## Cu2CoSnS4 (I-42m)
r2SCAN results
a: 5.376 Å
unit cell dimension c: 10.718 Å
experimental value: a = 5.396, c = 10.789 Å (X-ray powder diffraction)

## K4Nb2S11 (Pca21)
HSE06 results
formation energy per atom: -1.01 eV atom⁻¹

## zircon-type cerium(III) vanadate
optB86b-vdW results
C<sub>33</sub>: 285 GPa
C<sub>44</sub>: 39.3 GPa
C<sub>66</sub>: 10.4 GPa

## Zr<sub>2</sub>Ga (I4/mcm, #140)
r2SCAN results
mean atomic volume: 20.3 Å^3/atom
experimental value: volume 20.39 Å³/atom (diffraction)